compound, symmetry, experimental value, method, aggregate compressional wave velocity V_P [km/s], aggregate shear-wave velocity V_S [km/s], Debye temperature Θ_D from the average sound velocity [K]
HfN, P63mc, "HfN (B1, Fm-3m): Debye temperature 421 K (calorimetric, computed per mole of metal atoms only, low-temperature specific heat)", PBEsol, 4.784, 1.904, 264.2
cubic NaAlGe, "F4̄3m, no. 216", -, MACE-MPA-0 (machine-learned potential), 4.605, 2.431, 290.0
NaCl-type LaP, -, -, AM05, 5.104, 2.954, 326.3
CsCl-type VFe, -, -, CHGNet 0.3.0 (machine-learned potential), 5.925, 2.001, 295.7
cubic ScAlO₃, "Pm3̄m, no. 221", "ScAlO3 (Pnma): transverse speed of sound 4.86 km/s (polycrystal, bulk density 4.15 g/cm3); ScAlO3 (perovskite, Pnma): longitudinal speed of sound 10.08 km/s (isotropic aggregate)", PBE, 9.537, 5.618, 869.8
cubic BaSnO3, Pm-3m, "longitudinal speed of sound 6.37 km/s (at 95% of full density, at room temperature, by ultrasonic pulse-echo, on a polycrystal), transverse speed of sound 3.814 km/s (polycrystal, 95% dense, ultrasonic pulse-echo), Debye temperature 522 K (ceramic, from elastic constants, 95% dense, ultrasonic pulse-echo)", PET-OMAD-S (machine-learned potential), 6.149, 3.627, 495.9
cubic TiMoCo₄, "F4̄3m, no. 216", -, SevenNet-l3i5 (machine-learned potential), 6.588, 3.282, 475.8
cubic Sr₂HfSiO₆, "Fm3̄m, no. 225", -, MACE-MPA-0 (machine-learned potential), 7.104, 4.127, 598.7